Simulation summary

When Sc2GeSe (space group R-3m) is calculated with DFT (r2SCAN), the minimum optical phonon frequency ω_min at the Γ point (imaginary modes negative) is 145.6 cm-1.
We ran SevenNet-0+D3(BJ) (machine-learned potential) on LuSc3S4F4 (space group I4mm, No. 107) ((110) plane strained biaxially by +1.5%) and found that its volume is 14.3 Å³ per atom.
We ran PET-MAD-S 1.6+D3(BJ) (machine-learned potential) on InSe (space group C2/m, No. 12) ((100) plane strained biaxially by +0.75%) (remark: doubtful: it relaxed to a cell whose proportions differ from the given one's by over 8%) and found that its strain-induced change in total energy is 0.454 meV per atom and its average in-plane stress (σxx + σyy)/2 (tensile > 0) is 0.372 GPa.
When La2MnO2 (space group I4/mmm, No. 139) is calculated with hybrid DFT (HSE06) (remark: not the ground state; doubtful: it includes the strain energy of another functional's geometry), the ΔEf is -2.23 eV per atom.
When HfSnSe (space group P4/nmm, No. 129) is calculated with r²SCAN+rVV10, the ΔEf is -0.81 eV per atom.
When ordered Hf0.5Zr1.5Pt (space group P4mm, No. 99) is calculated with DFT-PBEsol, the ΔEf is -0.74 eV per atom.
We ran DFT (r2SCAN) on Tl2AsBi (space group I-42d, No. 122) (remark: without LO-TO splitting) and found that its highest phonon wavenumber at q = 0 (without LO–TO splitting) is 175 cm-1.
We ran PET-OMat-S (machine-learned potential) on ordered Cd0.5Hg0.5Te (space group Pmn2_1, No. 31) (at 1 gigapascals) and found that its minimum optical phonon frequency ω_min at the Γ point (imaginary modes negative) is 19.96 cm-1.
When MoNi2 (space group Fd-3m, No. 227) is calculated with r²SCAN-L, the DOS within ~0.2 eV of EF is 1.321 states/eV per atom.
When SrHOBr (space group P6_3mc, No. 186) is calculated with DFT-PBEsol, the effective mass of electrons is 0.34 m_e.
We ran r²SCAN+D3(BJ) on SiGeS2Se2 (space group Imma) and found that its volume is 25.4 Å³ per atom.
We ran PET-OMAD-S (machine-learned potential) on Ba2GaTaO6 (space group Fm-3m, No. 225) and found that its volume is 13.0 Å³ per atom.
We ran DFT (r2SCAN) on LaAgAs (space group P6_3/mmc, No. 194) and found that its volume is 23.9 Å³ per atom.
We ran DFT (r2SCAN) on Na2Ga2OSe3 (space group C2, No. 5) and found that its total (electronic + ionic) dielectric constant is 10.0.
When CdSn4Se4Te (space group Imm2, No. 44) (cell parameters taken from CdZn4Se4Te) is calculated with DFT-PBEsol (remark: without LO-TO splitting), the highest phonon wavenumber at q = 0 (without LO–TO splitting) is 309 cm-1.
When ordered Mg0.25Cd0.5Zn0.25Se (space group Cm, No. 8) is calculated with MACE-MPA-0 (machine-learned potential), the bulk modulus B is 44 GPa.
We ran hybrid DFT (HSE06) on PdPt (space group C2/m, No. 12) and found that its DOS within ~0.2 eV of EF is 1.256 states/eV per atom and its mean carrier speed at the Fermi energy is 3.792 10⁵ m/s.
We ran DFT (r2SCAN) on BaMg3Se4 (space group P6_3/mmc, No. 194) and found that its volume is 23.8 Å³ per atom.
When chalcostibite CuSbS2 (uniaxial [010] strain of -2.4%) is calculated with DFT (r2SCAN), the volume is 20.8 Å³ per atom. As measured, unstrained CuSbS2 (Pnma) has a volume of 20.69 Å³/atom (diffraction).
When LiGaSe2 (space group P-4m2, No. 115) is calculated with rSCAN, the ΔEf is -1.04 eV per atom.
We ran HSE12s on rock-salt ScSe and found that its computed Eg is 0.00 eV.
We ran PET-OMat-S (machine-learned potential) on IrAl4 (space group R-3m, No. 166) and found that its volume is 15.6 Å³ per atom.
When La4SnSe3 (space group I4/mmm, No. 139) (uniaxial [100] strain of +0.8%) is calculated with SG4, the volume is 29.1 Å³ per atom.
We ran WC on MgGeSe2 (space group P-3m1, No. 164) and found that its effective mass of electrons is 0.14 m_e.
When V2CuSi (space group P4/mmm, No. 123) (cell parameters taken from V2CuAl) is calculated with DFT-PBEsol (remark: doubtful), the mean carrier speed at the Fermi energy is 3.655 10⁵ m/s.
We ran DFT (LDA) on ordered Hg0.5Mg0.5Se0.75Te0.25 (space group P-4m2, No. 115) and found that its volume is 28.0 Å³ per atom.
We ran vdW-DF-cx on Nb4InC2Se (space group P-6m2, No. 187) and found that its DOS within ~0.2 eV of EF is 0.415 states/eV per atom.
When MgNbCu4 (space group F-43m, No. 216) is calculated with hybrid DFT (HSE06), the ΔEf is 0.15 eV per atom.
When KCuO (space group I4/mmm, No. 139) is calculated with r²SCAN+rVV10, the ΔEf is -1.10 eV per atom.
We ran rVV10 on BiAsSe3 (space group R3m, No. 160) and found that its elastic constant C33 is 48.28 GPa, its elastic constant C44 is 25.38 GPa and its polycrystalline Poisson's ratio ν (Hill average) is 0.262.
When ZrTiCu (space group I4mm, No. 107) is calculated with DFT (r2SCAN), the DOS within ~0.2 eV of EF is 0.564 states/eV per atom and the mean carrier speed at the Fermi energy is 3.446 10⁵ m/s.
When Y2In2Se (space group R-3m, No. 166) is calculated with DFT-PBEsol, the elastic constant C44 is 47.06 GPa, the isotropically averaged Drude plasma energy is 2.920 eV, the in-plane Drude plasma frequency is 2.745 eV, the c-axis unscreened plasma energy is 3.241 eV, the mean ρ0 × λ over crystal directions is 35.33 10⁻¹⁶ Ω m² and the ρλ perpendicular to the c-axis is 38.31 10⁻¹⁶ Ω m².